{"formula": "NV in diamond (charge state −1, cap: 2 × Ge, strain: (+1, +1, 0)%, ¹³C abundance: 0.57%)", "xc": "r2SCAN broken-symmetry total energies", "energy of the spin-zero state above the triplet [eV]": 0.078}
{"formula": "barium palladium arsenide (BaPdAs)", "sg": "P6_3/mmc", "xc": "r2SCAN+rVV10", "heat of formation [eV/atom]": -1.07}
{"formula": "delafossite AgInO2", "case": "(01-15)-oriented surface", "xc": "r2SCAN+rVV10", "surface energy per unit area [J/m^2]": 1.19}
{"formula": "LiMgHf2Ge2", "sg": "P-4m2", "case": "(110) surface", "xc": "GGA-PBE", "surface energy per unit area [J/m^2]": 1.20}
{"formula": "Li3OBr", "sg": "Cmcm", "xc": "evGW0", "calculated energy band gap [eV]": 6.51}
{"formula": "CdSb2O4", "sg": "P2/m", "xc": "r2SCAN+D4", "V/N [Å³/atom]": 16.1}
{"formula": "rock-salt SrO", "xc": "LDA", "V/N [Å³/atom]": 16.2, "experimental value": "volume = 14.99 Å³/atom (diffraction)"}
{"formula": "cubic ReO3", "sg": "Pm-3m", "case": "(110) surface", "xc": "r²SCAN", "surface energy per unit area [J/m^2]": 0.87}
{"formula": "crystal of GaAs grown at anion share 0.5 and a temperature of 600 °C, with magnesium doping of 10^17.6 per cm³", "xc": "VASP (PBEsol with hybrid band edges)", "remark": "in holes, at the solubility limit", "common logarithm of the doping limit per cubic centimetre": 17.85}
{"formula": "intermetallic BaPt", "sg": "P-6m2", "xc": "GGA-PBE", "heat of formation [eV/atom]": -0.59}
{"formula": "sodium tungsten molybdenum oxide (Na16WMo7O32)", "sg": "P-43m", "xc": "r²SCAN", "V/N [Å³/atom]": 13.3}
{"formula": "singly negative NV centre with back-site carbon in zinc-blende SiC subjected to a lattice strain of (−1.7, −0.3, 0) percent", "xc": "r2SCAN hyperfine tensor", "electron–nuclear dipolar coupling b for the ¹³C nucleus at C1 [MHz]": 31.8}
{"formula": "intermetallic Nb3Sn8", "sg": "C2/c", "case": "(001)-oriented surface", "xc": "r2SCAN+rVV10", "work function [eV]": 4.24}
{"formula": "SiB6S4", "sg": "P-3m1", "xc": "r²SCAN", "V/N [Å³/atom]": 15.7}
{"formula": "ZrSiO4", "sg": "I41/amd", "case": "neutral O vacancy, O-rich", "xc": "r²SCAN", "defect formation enthalpy ΔHf [eV]": 6.08}
{"formula": "barium europium fluoride (BaEuF4)", "sg": "R-3m", "xc": "r²SCAN", "V/N [Å³/atom]": 18.0}